DFT results

InGaS2 (#186) | r²SCAN+rVV10 | ΔE_f: -0.7 eV atom⁻¹
LiCoP2Se6 (#146) | r²SCAN+rVV10 | maximum phonon frequency ω_max at the Gamma point (no NAC): 521 cm-1 | wavenumber of the most intense infrared absorption band: 292 cm-1 | relative contribution of the strongest band to the total infrared intensity: 38 % | maximum IR mode intensity: 627 km/mol per formula unit | total integrated infrared absorption intensity per unit volume: 7.58 km/mol per Å³
Sr2HfTiN4 (#99) | r2SCAN meta-GGA | volume per atom: 16 Å3/atom
CaZnGa (#187) | r2SCAN meta-GGA | net magnetization: 0.0 Bohr magnetons per atom
NbSeS3 (#1) | r²SCAN+rVV10 | largest principal effective mass of holes: 4.64 m_e | separation ΔE between the top valence band and the next lower band at the hole band edge: 1.53 eV | smallest vertical gap to the next band up among states near the conduction band edge: 0.85 eV | minimum same-k energy spacing between the topmost valence band and the next near the valence band maximum: 1.30 eV
Ga3P3Se2S10 (#1) | r²SCAN+rVV10 | ΔE_f: -0.5 eV atom⁻¹
Hg3SnF6 (#61) | a learned potential, on a structure that the potential relaxed and DFT didn't | mean atomic volume of the structure optimised with a machine-learned potential and not with DFT: 19.97 Å3/atom | ΔE_f with both energy and relaxation from an ML potential instead of DFT: -1.817 eV atom⁻¹ | machine-learned force field energy above the hull of competing phases (MLFF-optimised geometry, not optimised by DFT): 41 meV per atom
BaPdF4 (I4/mcm), temperature: 300 | r2SCAN meta-GGA | four-phonon scattering fraction for heat-carrying modes at 300 K from the Boltzmann transport equation with r2SCAN: 20 % | phonon mean-free-path at a normalised accumulated thermal conductivity of 0.5 at 300 K (Peierls–Boltzmann equation, r²SCAN): 28.4 nm
KBaLaTi3O9 (#8) | r2SCAN meta-GGA | ΔE_f: -3.4 eV atom⁻¹
LiBa2Au (P63/mmc) | r2SCAN meta-GGA | volume per atom: 40 Å3/atom
B3P4N3Se2 (#143) | HSE06 hybrid DFT | theoretical band-gap energy: 3.1 eV
Ca2PtCd (Fm-3m) | r2SCAN meta-GGA | width of the spectral range with hyperbolic behavior: 0.00 eV | metric chroma (C*): 8 | lightness in CIE L*a*b* colour space: 74 | a* (redness/greenness): 4 | yellowness (b*): 7 | minimum principal-axis plasma energy ħω_p,min: 6.34 eV
CsY3S4 (#166) | r2SCAN meta-GGA | theoretical band-gap energy: 0.0 eV
BaLaCu2Sb2 (#164) | DFT (PBEsol) | logarithmically averaged phonon energy ħω_log: 10.1 meV | London magnetic penetration depth of the defect-free crystal: 103 nm | clean-limit coherence length: 2297 nm | λ⟨ω²⟩: 47 meV²
NbO2Cl (#11) | r²SCAN+D4 | volume per atom: 18 Å3/atom
TaAlB4 (#191) | r2SCAN meta-GGA | ΔE_f: -0.4 eV atom⁻¹
LiCu2Sn (#194) | r2SCAN meta-GGA | net magnetization: 0.0 Bohr magnetons per atom
SrNiO2 (#63) | r²SCAN+U | maximum phonon frequency ω_max at the Gamma point (no NAC): 639 cm-1
LiNi2CrO4 (#65) | a learned potential, quasi-harmonic to first order, on a structure that the potential relaxed and DFT didn't | direction-averaged linear CTE at 300 K (MLIP): 10.4 ppm/°C | mean linear thermal expansion coefficient from 300 to 1000 K predicted by a machine-learning potential: 12.3 ppm/°C | average Grüneisen parameter at 300 K from a machine-learning potential: 1.52 | thermal pressure coefficient at 300 K from a machine-learning potential: 5.43 MPa/K | a-axis CTE at 300 K (MLIP): 9.9 ppm/°C | b-axis CTE at 300 K (ML potential): 12.0 ppm/°C
beta-brass (CuZn) | phonons alone in r²SCAN, at 300 K | electronic mean free path ℓ at T = 300 K: 18.7 nm
ThZnP2 (#156) | HSE06 hybrid DFT | ΔE_f: -0.9 eV atom⁻¹
Y2CoRuGa (#44) | DFT (PBEsol) | room-temperature resistivity: 46 μΩ-cm
NaLiWO4 (#74), ion: Li, by: vacancy, directions: 1 | a learned potential (on structures that it relaxed and DFT didn't) | MLIP energy barrier for lithium migration via the vacancy mechanism: 0.15 eV
chalcopyrite CdGeAs2 | HSE06 hybrid DFT | theoretical band-gap energy: 0.4 eV; vs experiment: band gap = 0.54 eV (chalcopyrite)
Ba2CaIr4 (Immm) | r2SCAN meta-GGA | site magnetic moment (max.): 0.18 Bohr magnetons | magnetization: 0.04 T | spin polarization ratio at the Fermi energy (absolute value): 30 % | energy of the lowest non-ferromagnetic order relative to the ferromagnetic state: -0.1 meV per magnetic atom
NbCrGe (#189) | DFT (PBE) | ΔE_f: -0.3 eV atom⁻¹
half-Heusler MgPtSb | r²SCAN+rVV10, for the best-conducting or the mean polarisation | first plasmon energy E_p (best-conducting or mean polarisation): 2.16 eV
TiNbRu2 (Fm-3m) | anisotropic Eliashberg theory in r²SCAN | anisotropic Migdal–Eliashberg critical temperature T_c calculated with r²SCAN: 16.6 K
LiCl (F-43m) | r²SCAN+rVV10 | volume per atom: 20 Å3/atom; vs experiment: LiCl (Fm-3m): volume = 17.00 Å³/atom (diffraction)
Li2NiO3 (#12) | HSE06 hybrid DFT | theoretical direct band gap: 3.19 eV
simmonsite (Na2LiAlF6) | r2SCAN meta-GGA | electronic dielectric constant: 1.91
AlIrTa2O8 (#44) | a learned potential, Reuss's bound at 300 K, on a structure that the potential relaxed and DFT didn't | MLFF Reuss bound on the bulk modulus at T = 300 K: 243.8 GPa